| compound | symmetry | observed | theory | result |
|---|---|---|---|---|
| gallium chloride | C2/m, No. 12 | - | HSE | computed least direct gap 5.65 eV |
| ZrAuTl | F-43m, No. 216 | - | HSE | computed least direct gap 0.92 eV |
| Li2CdSiTe4 | P-42m, No. 111 | - | HSE | computed least direct gap 1.50 eV; density 4.48 g/cm³ |
| NaYTiO4 | Pnma, No. 62 | - | HSE | computed least direct gap 4.41 eV |
| La(CN2)F | P63/mmc, No. 194 | - | HSE | computed least direct gap 3.87 eV |
| Be2PI | Pna21 | - | r²SCAN | computed least direct gap 2.58 eV |
| LiMgZn3P3 | Cm | - | HSE | computed least direct gap 2.11 eV |
| Rb3AuPb4H2 | Cm, No. 8 | - | HSE | computed least direct gap 0.59 eV |
| zinc carbodiimide | P3121, No. 152 | - | HSE | computed least direct gap 4.65 eV |
| Ga3Al2SbAs4 | Cm, No. 8 | - | r²SCAN | computed least direct gap 1.18 eV; computed band gap with spin-orbit coupling 1.11 eV |
| RbBa2LuS4 | Cmmm, No. 65 | - | HSE | computed least direct gap 3.06 eV |
| magnesium boronitride | P4/mmm, No. 123 | - | HSE | computed least direct gap 1.48 eV |
| CaCl2-type calcium dibromide | Pnnm, No. 58 | - | HSE | computed least direct gap 5.93 eV |
| SnI | R-3m | - | HSE | computed least direct gap 0.05 eV |
| scheelite-type lead tungsten oxide | I41/a, No. 88 | band gap 3.9 eV (scheelite), density 8.46 g/cm³ (given as specific gravity) | HSE | computed least direct gap 4.71 eV; density 8.25 g/cm³; energy above competing phases -53 meV/atom |
| Ba3CaTi4O12 | Cm | - | HSE | computed least direct gap 3.49 eV |
| chalcopyrite silver indium ditelluride | - | smallest direct gap 1.12 eV (300 K, absorption) | HSE | computed least direct gap 0.98 eV |
| SiO2 | I4/mcm | SiO2 (P42/mnm): optical gap 8.75 eV (single crystal, 290 K, optical absorption threshold) | HSE | computed least direct gap 7.41 eV |
| hexagonal potassium germanium fluoride | P63mc, No. 186 | - | r²SCAN | computed least direct gap 7.33 eV |
| Sr2TaSbO6 | C2/m | - | HSE | computed least direct gap 2.55 eV |
| Ca4P2HI | R-3m, No. 166 | - | r²SCAN | computed least direct gap 2.18 eV |
| YAgMgCl6 | P312, No. 149 | - | HSE | computed least direct gap 5.33 eV |
| NaBeAlN2 | P2/m | - | HSE | computed least direct gap 3.99 eV |
| Li3MgZrN3 | R3m, No. 160 | - | HSE | computed least direct gap 3.13 eV |
| RhSn3PO4 | R3, No. 146 | - | HSE | computed least direct gap 1.19 eV |
| nickel(II) chromate | Cmcm, No. 63 | - | HSE | computed least direct gap 2.95 eV |
| CuBO2 | I-42d, No. 122 | - | HSE | computed least direct gap 3.10 eV |
| rhombohedral K2Sn2O3 | R-3m, No. 166 | - | HSE | computed least direct gap 1.64 eV |
| dirubidium acetylide | P-62m, No. 189 | - | HSE | computed least direct gap 4.65 eV |
| Y2BeO4 | Pnma, No. 62 | - | HSE | computed least direct gap 5.77 eV |
| demicheleite-(I) (bismuth thioiodide) | - | smallest direct gap 1.63 eV (room-temperature photoluminescence peak) | HSE | computed least direct gap 2.45 eV |
| ZrSnO4 | Pnc2, No. 30 | - | HSE | computed least direct gap 4.86 eV; computed band gap with spin-orbit coupling 4.84 eV |